DFT results

| Formula | Space group | System | Functional | Remark | Volume [Å³ per atom] | measured |
|---|---|---|---|---|---|---|
| AgTlTe | Pnma | ε_biax = +1.6% in the (001) plane | HSE06 hybrid DFT | - | 29 | unstrained AgTlTe (Pnma): volume = 27.44 Å³/atom (diffraction) |
| Zn5S3Te2 | R3m | - | GAM | - | 25 | - |
| La2TeSeCl2 | Pmm2 | - | rVV10 | - | 35 | - |
| SiS2 | Pna21 | - | r2SCAN meta-GGA | - | 22 | SiS2 (I-42d): volume = 21.34 Å³/atom (diffraction) |
| Pb2HfNbO6 | R3m | - | SevenNet-l3i5 (machine-learned potential) | - | 14 | - |
| Cs2Cd2BrCl5 | Cm | - | r²SCAN+rVV10 | - | 29 | - |
| L12 CrPd3 | Pm-3m | - | mBEEF | not the ground state | 15 | - |
| W5TiN6 | P3m1 | - | rMS-RPBEl | - | 12 | - |
| CuHg2AlSe4 | I-4 | - | PET-MAD-S 1.6 (machine-learned potential) | - | 25 | - |
| Y2IrSi | Amm2 | - | DFT (PBEsol) | - | 21 | - |
| Ir3S8 | R-3 | - | optB88-vdW | - | 17 | - |
| Mg2ZrS4 | C2/m | - | optPBE-vdW | - | 23 | - |
| Ta3Nb5Au2 | Amm2 | - | PET-OMat-S (machine-learned potential) | - | 18 | - |
| ScI3 | R-3 | - | r²SCAN+D3(BJ) | - | 38 | - |
| Sc2InAlN4 | Pm | ε_biax = +1% in the (010) plane | DFT (PBEsol) | - | 13 | - |
| HfCrSi2C4 | P3m1 | - | r2SCAN meta-GGA | - | 12 | - |
| alpha-quartz SiO2 | - | pressure: 8 GPa | PET-OMat-S (machine-learned potential) | - | 11 | SiO2 (P3221) at ambient pressure: volume = 12.54 Å³/atom (diffraction) |
| Co2Sn3 | P-3m1 | - | HSE06 hybrid DFT | - | 17 | - |
| tetragonal CsN3 | - | - | vdW-DF-cx | - | 21 | - |
| TiAl3-type NbGa3 | - | -0.8% [001] uniaxial strain | HSE06 hybrid DFT | - | 16 | unstrained NbGa3 (I4/mmm): volume = 15.65 Å³/atom (293 K, diffraction) |
| L12 Pt3Ga | Pm-3m | - | SCAN | - | 14 | Pt3Ga (P4/mbm): volume = 14.76 Å³/atom (diffraction) |
| Ta5In3 | Cmmm | - | optPBE-vdW | - | 19 | - |
| WGe2 | I4/mmm | -0.75% [100] uniaxial strain | PET-OMAD-S (machine-learned potential) | - | 15 | - |
| CoCuSn2 | P-3m1 | - | TM | - | 17 | - |
| hexagonal MnCoGe | P63/mmc | +3% uniaxial strain along [11-20] | DFT-LDA | - | 12 | - |
| AlLaCu | P4/nmm | - | r2SCAN meta-GGA | - | 21 | - |
| BiAlO3 | Cm | - | DFT (PBEsol) | - | 12 | - |
| MoW2N3 | R32 | - | DFT-LDA | - | 10 | - |
| ScClIBr | C2 | - | vdW-DF3-opt1 | - | 32 | - |
| Al4Si4As3P | Cm | - | DFT (PBEsol) | - | 22 | - |
| Sc4NS3 | Cmmm | - | DFT (PBEsol) | - | 16 | - |
| Zr2FeHg | P4/mmm | - | HSE06 hybrid DFT | doubtful: it relaxed to a cell whose proportions differ from the given one's by over 8% | 20 | - |